Calculations on trigonal InGaSb2 (space group P3m1, no. 156) with DFT (PBEsol) (remark: doubtful) yield an elastic constant C44 of 19.36 GPa, a Poisson's ratio (Hill average) of 0.296, a Vickers hardness (empirical estimate) of 3.233 GPa, a longitudinal speed of sound in a polycrystal of 3.654 km/s, a transverse speed of sound in a polycrystal of 1.967 km/s and an elastic Debye temperature of 205.7 K.
With DFT (PBEsol), we obtain for cubic nickel disilicide (space group Fm-3m, no. 225) an elastic constant C44 of 75.62 GPa, a Poisson's ratio (Hill average) of 0.352, a longitudinal speed of sound in a polycrystal of 6.839 km/s, a transverse speed of sound in a polycrystal of 3.272 km/s and an elastic Debye temperature of 465.3 K.
With DFT (PBEsol), we obtain for cubic hafnium oxysulfide (space group P2_13, no. 198) an elastic constant C44 of 63.85 GPa, a Poisson's ratio (Hill average) of 0.323, a longitudinal speed of sound in a polycrystal of 5.296 km/s, a transverse speed of sound in a polycrystal of 2.706 km/s and an elastic Debye temperature of 367.0 K.
With PET-OMat-S (machine-learned potential), we obtain for K2AgFeH6 (space group P4/mmm) an elastic constant C44 of 23.12 GPa, a Poisson's ratio (Hill average) of 0.196, a longitudinal speed of sound in a polycrystal of 4.493 km/s, a transverse speed of sound in a polycrystal of 2.763 km/s and an elastic Debye temperature of 393.0 K.
Calculations on trigonal LaBiSc2O6 (space group P-3m1, no. 164) with MACE-MPA-0 (machine-learned potential) yield an elastic constant C44 of 68.39 GPa.
With PET-OMat-S (machine-learned potential), we obtain for tetragonal CoPdSi2 (space group P4/mmm, no. 123) an elastic constant C44 of 17.75 GPa, a Poisson's ratio (Hill average) of 0.431, a longitudinal speed of sound in a polycrystal of 5.173 km/s, a transverse speed of sound in a polycrystal of 1.798 km/s and an elastic Debye temperature of 262.4 K.
Calculations on HfN (space group Fm-3m) (on the lattice of TiN) with DFT (PBEsol) yield an elastic constant C44 of 142.2 GPa, a Poisson's ratio (Hill average) of 0.314, a longitudinal speed of sound in a polycrystal of 7.616 km/s, a transverse speed of sound in a polycrystal of 3.964 km/s and an elastic Debye temperature of 627.9 K. In experiments on unstrained HfN (B1, Fm-3m), the Debye temperature is 421 K (calorimetric, computed per mole of metal atoms, not per mole of all atoms, low-temperature specific heat). In experiments on unstrained HfN (cubic, Fm-3m), the Poisson's ratio is 0.25.
With DFT (PBE), we obtain for body-centered cubic molybdenum an elastic constant C44 of 103.5 GPa, a Poisson's ratio (Hill average) of 0.304, a longitudinal speed of sound in a polycrystal of 6.531 km/s, a transverse speed of sound in a polycrystal of 3.467 km/s and an elastic Debye temperature of 459.1 K. As measured, Mo (Im-3m) has a C44 of 111 GPa (single crystal, 298 K), a Poisson's ratio of 0.293 (bcc), a longitudinal speed of sound of 6.25 km/s (polycrystal, 295 K), a transverse speed of sound of 3350 m/s (298 K) and a Debye temperature of 375 K (average value).
Calculations on rhombohedral Mg2Zn3Se2Te3 (space group R3m, no. 160) with PET-OMAD-S (machine-learned potential) yield an elastic constant C44 of 15.52 GPa, a Poisson's ratio (Hill average) of 0.329, a longitudinal speed of sound in a polycrystal of 3.845 km/s, a transverse speed of sound in a polycrystal of 1.943 km/s and an elastic Debye temperature of 215.1 K.
With PET-OMat-S (machine-learned potential), we obtain for trigonal Si3C2Ge (space group P3m1, no. 156) an elastic constant C44 of 43.57 GPa, a Poisson's ratio (Hill average) of 0.324, a Vickers hardness (empirical estimate) of 8.032 GPa, a longitudinal speed of sound in a polycrystal of 7.333 km/s, a transverse speed of sound in a polycrystal of 3.740 km/s and an elastic Debye temperature of 528.4 K.
Calculations on rhombohedral HgSnCO (space group R3m, no. 160) with DFT (PBE) yield an elastic constant C44 of 36.04 GPa, a Poisson's ratio (Hill average) of 0.298, a longitudinal speed of sound in a polycrystal of 4.350 km/s, a transverse speed of sound in a polycrystal of 2.332 km/s and an elastic Debye temperature of 300.4 K.
With MACE-MPA-0 (machine-learned potential), we obtain for tetragonal ZrVCN (space group P4/mmm, no. 123) an elastic constant C44 of 121.9 GPa, a Poisson's ratio (Hill average) of 0.266, a longitudinal speed of sound in a polycrystal of 8.473 km/s, a transverse speed of sound in a polycrystal of 4.781 km/s and an elastic Debye temperature of 715.4 K.
With MACE-MPA-0 (machine-learned potential), we obtain for hexagonal Co2Ni2GeSi (space group P-6m2, no. 187) an elastic constant C44 of 55.44 GPa.
Calculations on rhombohedral In4AlP5 (space group R3m, no. 160) with SevenNet-0+D3(BJ) (machine-learned potential) yield an elastic constant C44 of 24.51 GPa, a Poisson's ratio (Hill average) of 0.321, a Vickers hardness (empirical estimate) of 4.150 GPa, a longitudinal speed of sound in a polycrystal of 4.880 km/s, a transverse speed of sound in a polycrystal of 2.508 km/s and an elastic Debye temperature of 288.4 K.
Calculations on trigonal SbAlNP (space group P3m1, no. 156) with PET-OMat-S (machine-learned potential) yield an elastic constant C44 of 15.84 GPa.
With MACE-MPA-0 (machine-learned potential), we obtain for trigonal Cu2InAlO4 (space group P-3m1, no. 164) (using the Cu2InGaO4 cell parameters) an elastic constant C44 of 32.15 GPa, a Poisson's ratio (Hill average) of 0.329, a longitudinal speed of sound in a polycrystal of 5.716 km/s, a transverse speed of sound in a polycrystal of 2.888 km/s and an elastic Debye temperature of 410.6 K.
Calculations on α-tungsten with revPBE yield an elastic constant C44 of 137.7 GPa, a Poisson's ratio (Hill average) of 0.291, a longitudinal speed of sound in a polycrystal of 5.135 km/s, a transverse speed of sound in a polycrystal of 2.786 km/s and an elastic Debye temperature of 364.5 K. Experiment gives W (Im-3m) a C44 of 160.72 GPa (bcc, single crystal, 300 K, adiabatic), a Poisson's ratio of 0.28 (polycrystal, 295 K), a longitudinal speed of sound of 5.22 km/s (ultrasonic), a transverse speed of sound of 2.884 km/s (300 K, isotropic average from single-crystal elastic constants) and a Debye temperature of 312 K (298 K).
With MACE-MPA-0 (machine-learned potential), we obtain for Cs2AuYI6 (space group P4/mmm) an elastic constant C44 of 4.00 GPa, a Poisson's ratio (Hill average) of 0.255, a longitudinal speed of sound in a polycrystal of 2.119 km/s, a transverse speed of sound in a polycrystal of 1.214 km/s and an elastic Debye temperature of 110.9 K.
With MACE-MPA-0 (machine-learned potential), we obtain for Sc2YN3 (space group P-3m1) an elastic constant C44 of 145.4 GPa, a Poisson's ratio (Hill average) of 0.190, a longitudinal speed of sound in a polycrystal of 8.871 km/s, a transverse speed of sound in a polycrystal of 5.485 km/s and an elastic Debye temperature of 773.5 K.
Calculations on tetragonal ZrTaB2 (space group P4/mmm, no. 123) with MACE-MPA-0 (machine-learned potential) yield an elastic constant C44 of 99.84 GPa, a Poisson's ratio (Hill average) of 0.254, a longitudinal speed of sound in a polycrystal of 6.605 km/s, a transverse speed of sound in a polycrystal of 3.791 km/s and an elastic Debye temperature of 527.8 K.
Calculations on cubic VCoSi (space group F-43m, no. 216) with DFT (PBEsol) yield an elastic constant C44 of 118.2 GPa.
With PET-OMAD-S (machine-learned potential), we obtain for Zr3WN4 (space group P-6m2) an elastic constant C44 of 138.2 GPa, a Poisson's ratio (Hill average) of 0.270, a longitudinal speed of sound in a polycrystal of 6.833 km/s, a transverse speed of sound in a polycrystal of 3.835 km/s and an elastic Debye temperature of 567.5 K.
With PET-OMat-S (machine-learned potential), we obtain for hexagonal Mo2W3N5 (space group P-6m2, no. 187) an elastic constant C44 of 85.18 GPa, a Poisson's ratio (Hill average) of 0.335, a longitudinal speed of sound in a polycrystal of 6.331 km/s, a transverse speed of sound in a polycrystal of 3.151 km/s and an elastic Debye temperature of 483.8 K.
With DFT (r2SCAN), we obtain for hexagonal RbSn2AsBr2 (space group P-6m2, no. 187) (using the RbPb2AsBr2 cell parameters) an elastic constant C44 of 14.06 GPa, a Poisson's ratio (Hill average) of 0.312, a longitudinal speed of sound in a polycrystal of 2.941 km/s, a transverse speed of sound in a polycrystal of 1.538 km/s and an elastic Debye temperature of 158.6 K.
Calculations on tetragonal La2CoTiS6 (space group P4/mmm, no. 123) with MACE-MPA-0 (machine-learned potential) yield an elastic constant C44 of 20.08 GPa.
Calculations on Ru5Mo3 (space group R32) with PET-OMat-S (machine-learned potential) yield an elastic constant C44 of 92.13 GPa, a Poisson's ratio (Hill average) of 0.407, a longitudinal speed of sound in a polycrystal of 5.471 km/s, a transverse speed of sound in a polycrystal of 2.167 km/s and an elastic Debye temperature of 298.0 K.
With PET-OMAD-S (machine-learned potential), we obtain for tetragonal Ca2ZnN2 (space group I4/mmm, no. 139) an elastic constant C44 of 25.33 GPa, a Poisson's ratio (Hill average) of 0.280, a longitudinal speed of sound in a polycrystal of 6.161 km/s, a transverse speed of sound in a polycrystal of 3.404 km/s and an elastic Debye temperature of 451.7 K.
With DFT (PBE), we obtain for cubic gold (space group Fm-3m, no. 225) an elastic constant C44 of 26.42 GPa, a Poisson's ratio (Hill average) of 0.437, a longitudinal speed of sound in a polycrystal of 3.008 km/s, a transverse speed of sound in a polycrystal of 1.007 km/s and an elastic Debye temperature of 130.3 K. When it is measured, the C44 is 41.5 GPa (single crystal), the Poisson's ratio is 0.44 (fcc), the longitudinal speed of sound is 3.24 km/s (polycrystal, 295 K), the transverse speed of sound is 1200 m/s (293 K, hard drawn) and the Debye temperature is 162 K (0 K, from elastic constants).
Calculations on trigonal TaNb2P3 (space group P-3m1, no. 164) with PET-OMAD-S (machine-learned potential) yield an elastic constant C44 of 90.60 GPa, a Poisson's ratio (Hill average) of 0.373, a longitudinal speed of sound in a polycrystal of 5.577 km/s, a transverse speed of sound in a polycrystal of 2.509 km/s and an elastic Debye temperature of 335.1 K.
Calculations on tetragonal Cs2AuO4 (space group I4/mmm, no. 139) with SevenNet-l3i5 (machine-learned potential) yield an elastic constant C44 of 10.38 GPa.
With GFN1-xTB (tight binding), we obtain for tetragonal Ge4Sn (space group I-4m2, no. 119) an elastic constant C44 of 33.95 GPa, a Poisson's ratio (Hill average) of 0.317, a Vickers hardness (empirical estimate) of 4.260 GPa, a longitudinal speed of sound in a polycrystal of 4.469 km/s, a transverse speed of sound in a polycrystal of 2.314 km/s and an elastic Debye temperature of 261.0 K.
Calculations on L12 NbIr3 (under 7.5 GPa) with DFT (PBEsol) yield an elastic constant C44 of 290.9 GPa, a Poisson's ratio (Hill average) of 0.242, a longitudinal speed of sound in a polycrystal of 5.987 km/s, a transverse speed of sound in a polycrystal of 3.493 km/s and an elastic Debye temperature of 475.2 K.